Computed values

## 8H-SiC (P6$_3$mc, hexagonal), biaxially strained by +1% in the (0001) plane
DFT-r2SCAN results
E$_{strained}$ − E$_{unstrained}$: 3.859 meV atom⁻¹
average in-plane normal stress (+ tensile, − compressive): 5.976 GPa

## Pt$_7$Ni$_2$ intermetallic (P$\bar{3}$1m, trigonal), at a pressure of 5 GPa
DFT-HSE06 results
average volume per atom: 14.3 Å3/atom

## magnesium zinc telluride (Mg$_2$ZnTe$_3$) (P$\bar{3}$m1, trigonal)
PET-OMat-S (machine-learned potential) results
formation energy: -0.58 eV/atom

## strontium zinc germanide (SrZn$_2$Ge$_2$) (P$\bar{3}$m1, trigonal), with the lattice vectors of SrSn$_2$Ge$_2$
WC results
DOS within ~0.2 eV of E$_F$: 0.650 states/eV per atom

## Bi$_2$Sr$_3$Se$_4$Te$_2$ (R$\bar{3}$m, rhombohedral)
rVV10 results
average volume per atom: 32.6 Å3/atom

## Al$_3$B$_2$P$_3$As$_2$ (R3m, rhombohedral), biaxially strained by +0.75% in the (0001) plane
OFR2 results
average volume per atom: 18.0 Å3/atom

## rocksalt BaSe
PBEsol+SOC results
formation energy: -2.07 eV/atom
measured: formation enthalpy -364 kJ/mol, or -1.89 eV/atom (cubic)

## Ga$_2$In$_2$NAs$_3$ (Cm, monoclinic)
DFT-r2SCAN results
formation energy: -0.27 eV/atom

## BiLi$_2$RbBr$_3$Cl$_3$ (P1, triclinic), (100)-plane biaxial strain: +1%, cell clamped out of plane
DFT-r2SCAN results
E$_{strained}$ − E$_{unstrained}$: 0.596 meV atom⁻¹
average in-plane normal stress (+ tensile, − compressive): 0.287 GPa

## Pd4InGaAl4 (C2/m), -3% uniaxial strain along [001], other dimensions held
DFT-PBEsol results
DOS within ~0.2 eV of E$_F$: 0.249 states/eV per atom
E$_{strained}$ − E$_{unstrained}$: 10.19 meV atom⁻¹
applied uniaxial stress (σ > 0 for tension): -6.863 GPa

## Mg$_2$LiNi intermetallic (P4/mmm, tetragonal), with the lattice vectors of Mg$_2$PdNi
DFT-HSE06 results
net magnetic moment μ: 0.04 μB/atom

## Ba2SrPbSe4 (P2/m), +0.75% biaxial strain in the (001) plane
DFT-PBEsol results
static ε$_r$: 20.6

## Ga$_2$CaP$_2$O$_7$ (R32, rhombohedral), with the lattice vectors of CaGa$_2$As$_2$O$_7$
evGW0@r²SCAN results
calculated minimum vertical band gap: 6.011 eV

## titanium telluride (TiTe$_3$) (P2$_1$/m, monoclinic), at a pressure of 2 GPa
DFT (LDA) results
calculated energy gap: 0.00 eV

## Cu2SiO4 (I-42d), +0.8% biaxial strain in the (001) plane
r²SCAN+D4 results
DOS within ~0.4 eV of E$_F$: 0.415 states/eV per atom
spin polarization near the Fermi level: -78.53 %
largest local magnetic moment (spin contribution): 0.703 μ_B
E$_{strained}$ − E$_{unstrained}$: 0.331 meV atom⁻¹
average in-plane normal stress (+ tensile, − compressive): 0.507 GPa

## Pd2CoNi (C2/m)
DFT-PBEsol results
lowest optical-branch frequency at the BZ center (negative for an imaginary mode): 125.9 cm^-1

## Ca$_3$Zn intermetallic (P$\bar{6}$m2, hexagonal)
DFT (LDA) results
average volume per atom: 32.2 Å3/atom

## calcium cadmium fluoride (CaCdF$_4$) (P4/mmm, tetragonal)
DFT-r2SCAN results
average volume per atom: 13.2 Å3/atom

## cubic antiperovskite Mg$_3$NSb, at a pressure of 6 GPa
DFT-HSE06 results
calculated energy gap: 1.53 eV
measured: Mg3NSb (Pm-3m): smallest direct gap 1.3 eV (film, 295 K, optical absorption onset)

## GeC (R$\bar{3}$m, rhombohedral), biaxially strained by -1.5% in the (10$\bar{1}$0) plane
OFR2 results
average volume per atom: 12.0 Å3/atom

## CuSr$_2$O$_2$I (R$\bar{3}$m, rhombohedral)
optB88-vdW results
average volume per atom: 23.7 Å3/atom

## mercury beryllium sulfide (HgBe$_4$S$_5$) (I$\bar{4}$m2, tetragonal), under uniaxial strain of -2% in the [110] direction
DFT-HSE06 results
calculated energy gap: 3.03 eV

## SrPd (Cmcm)
DFT-r2SCAN results
average volume per atom: 27.1 Å3/atom

## Sn$_2$TeS$_2$ (C2/m, monoclinic)
DFT (LDA) results
average volume per atom: 24.8 Å3/atom